Computed values

According to HISS, a Ru-for-Hf substitution (Ru_Hf) in CdI2-type HfSe2 (Ru doping level: 25%) (remark: doubtful) has a calculated largest energy gap near the Fermi level of 0.265 eV. Experiment gives undoped HfSe2 (P-3m1) a band gap of 1.0 eV (295 K, scanning tunnelling spectroscopy).

According to r2SCAN meta-GGA, In substituting for Hf in monoclinic HfO2 [P21/c] (1 in 8) has a calculated largest energy gap near the Fermi level of 4.319 eV and a calculated E_LUMO − E_HOMO of 0.000 eV. Experiment gives undoped HfO2 (monoclinic, P21/c) a band gap of 6.0 eV (approximate).

At the HSE06 hybrid DFT level, rhombohedral NbKO3 shows a calculated largest energy gap near the Fermi level of 3.677 eV and a calculated E_LUMO − E_HOMO of 3.677 eV.

At the HSE06+D3(BJ) level, ε-InSe shows a calculated largest energy gap near the Fermi level of 1.165 eV and a calculated E_LUMO − E_HOMO of 1.165 eV. When it is measured, the band gap is 1.31 eV (4 K, near-band-edge photoluminescence peak).

According to HSE06 hybrid DFT, a neutral Pd vacancy defect (Vac_Pd) in PdK2F3Cl [Amm2] (supercell of 28 atoms) has a calculated largest energy gap near the Fermi level of 2.196 eV, a calculated E_LUMO − E_HOMO of 0.852 eV, a net spin magnetic moment per cell of 0.000 Bohr magnetons and a highest spin magnetic moment among all atomic sites of 0.556 Bohr magnetons.

At the HISS level, Co3B2O6 [Pnnm] (remark: not the ground state) shows a calculated largest energy gap near the Fermi level of 5.010 eV, a calculated E_LUMO − E_HOMO of 5.010 eV and a highest spin magnetic moment among all atomic sites of 2.731 Bohr magnetons.

According to r2SCAN meta-GGA, a Se-for-Cl substitution (Se_Cl) in InBaLiCl6 [P312] (Se doping level: 5.56%) has a calculated largest energy gap near the Fermi level of 1.775 eV and a calculated E_LUMO − E_HOMO of 1.195 eV.

According to LC-ωPBE, Br substituting for S in YTlSSe [P63mc] (1 in 8) (remark: doubtful) has a calculated largest energy gap near the Fermi level of 4.160 eV.